Computed values

formula & symmetry & system & theory & remark & result & experiment \\
\hline
tetragonal LiBSnO4 & I-4 & - & LAK & doubtful: it includes the strain energy of another functional's geometry & formation energy -2.2 eV per atom & - \\
tetragonal NiLaP & I41md & - & HSE06 & - & shear modulus (Hill average) 57.51 GPa; Young's modulus (Hill average) 147.7 GPa; elastic constant C11 204.6 GPa; elastic constant C12 64.65 GPa; elastic constant C13 69.89 GPa; elastic constant C33 208.8 GPa & - \\
trigonal GaSnTlF6 & P3 & - & TASK & - & mean electron effective mass 0.87 electron masses & - \\
tetragonal In3HfLi2 & P4/mmm & - & HISS & - & volume 19 Å³ per atom & - \\
Li2Ca2BrCl5 & P1 & - & r2SCAN & - & formation energy -2.4 eV per atom & - \\
tetragonal NiPtCo2Fe2 & P4/mmm & - & EAM (force field) & - & shear modulus (Hill average) 66.03 GPa; Young's modulus (Hill average) 177.8 GPa; elastic constant C11 229.1 GPa; elastic constant C12 184.2 GPa; elastic constant C13 172.5 GPa; elastic constant C33 225.9 GPa & - \\
tetragonal Zn2SnMgTe4 & I-4 & - & HSE06 & - & mean electron effective mass 0.44 electron masses & - \\
tetragonal NbAsP & P4/nmm & - & HSE03 & - & theoretical band gap 0.0 eV & - \\
BaSrF2 & R-3m & -1.5% biaxial strain in the (0001) plane & HSE12s & - & density of states within about 0.2 eV of the Fermi level 0.211 states/eV per atom; mean Fermi velocity 2.742 10⁵ m/s; energy relative to the unstrained cell 2.953 meV/atom; mean in-plane stress, positive in tension -1.126 GPa & - \\
tetragonal GaNi2Ag & P4/mmm & - & RPA@PBEsol & doubtful: it includes the strain energy of another functional's geometry & formation energy -0.1 eV per atom & - \\
monoclinic AlLaSeS & Pm & - & PBEsol & - & elastic Debye temperature 329.1 K & - \\
orthorhombic NbWC2 & Amm2 & fixed WMoC2 cell & HSE06 & - & density of states within about 0.2 eV of the Fermi level 0.484 states/eV per atom & - \\
MgVO3 & Cmcm & -3% uniaxial strain along [001], other dimensions held & HISS & - & theoretical band gap 5.6 eV & - \\
cubic BiIn4Sb3 & P-43m & - & HSE06 & doubtful: it includes the strain energy of another functional's geometry & energy of mixing from InSb and InBi in the F-43m structure 3.862 meV/atom & - \\
monoclinic B4As3P & Cm & - & r²SCAN+D3(BJ) & doubtful: it includes the strain energy of another functional's geometry & energy of mixing from BP and BAs in the P63mc structure 13.07 meV/atom & - \\
orthorhombic GaCd2PN4 & Pmn21 & - & r2SCAN & - & lowest optical phonon at the zone centre (negative if imaginary) 77.05 cm⁻¹ & - \\
tetragonal Ir2YB2C & I4/mmm & - & r2SCAN & - & formation energy -0.7 eV per atom & - \\
Pb4S3Se3Te2 & P3m1 & - & rVV10 & - & density of states within about 0.4 eV of the Fermi level 0.773 states/eV per atom & - \\
monoclinic V2Ti2N3 & C2/m & - & r2SCAN & - & volume 10 Å³ per atom & - \\
tetragonal RhRuSrSi2 & I-4m2 & - & MS2 & - & density of states within about 0.2 eV of the Fermi level 0.456 states/eV per atom & - \\
monoclinic V2MgO6 & C2/m & - & HSE06 & - & volume 13 Å³ per atom & volume 11.28 Å³/atom (diffraction) \\
rhombohedral GaYCO & R-3m & - & PBEsol & - & hole mass (harmonic mean over directions) 0.291 m_e; shear modulus (Hill average) 98.08 GPa; Young's modulus (Hill average) 243.4 GPa; elastic constant C11 310.3 GPa; elastic constant C12 77.26 GPa & - \\
Al4O4I3Br & Cm & - & rVV10 & - & lowest optical phonon at the zone centre (negative if imaginary) -59.86 cm⁻¹ & - \\
monoclinic Mg3Ca3N4 & C2 & - & HLE16 & - & mean electron effective mass 0.27 electron masses & - \\